Task: estimate the evGW@r2SCAN result for In5P3AsSb (Cm).
Answer: calculated electronic band gap 0.67 eV

Q: What does LDA give for Sn$_{2}$PtTe$_{6}$ (P-3m1, no. 164)?
A: The calculated electronic band gap is 0.00 eV.

Task: estimate the HSE06 result for Cd2Sn2S3Te (Amm2) (on the lattice of Pb2Sn2S3Te).
Answer: calculated electronic band gap 0.00 eV

Q: What does MS2 give for MoSi$_{2}$C$_{3}$ (P3m1, no. 156)?
A: The calculated electronic band gap is 0.00 eV.

Q: What does HSE06 give for Al$_{5}$AsSb$_{4}$ (R3m, no. 160) (+0.75% shear deformation between [0001] and [11-20])?
A: The calculated electronic band gap is 1.11 eV.

Task: estimate the rVV10 result for In$_{4}$P$_{2}$AsSb (I-42m, no. 121).
Answer: calculated electronic band gap 0.00 eV

Task: estimate the HSE06 result for Ta6RuCo (Pm-3).
Answer: calculated electronic band gap 0.00 eV

Q: What does LAK give for Hg$_{2}$SnGeSb$_{4}$ (I-4, no. 82)?
A: The calculated electronic band gap is 0.00 eV.

Q: What does HSE06 give for Zr$_{2}$VAl$_{3}$ (R-3m, no. 166) (uniaxially strained by -1.2% along [0001])?
A: The calculated electronic band gap is 0.00 eV.

Task: estimate the HSE06 result for LuInW2O8 (P-3m1) (on the lattice of ScInW2O8).
Answer: calculated electronic band gap 4.94 eV

Task: estimate the LDA result for Al$_{4}$NP$_{2}$As (Pmm2, no. 25).
Answer: calculated electronic band gap 0.77 eV

Q: What does r2SCAN give for SrSi2 (P4332)?
A: The calculated electronic band gap is 0.00 eV.
In experiments on SrSi2 (P4332), the band gap is 0.04 eV (infrared optical conductivity).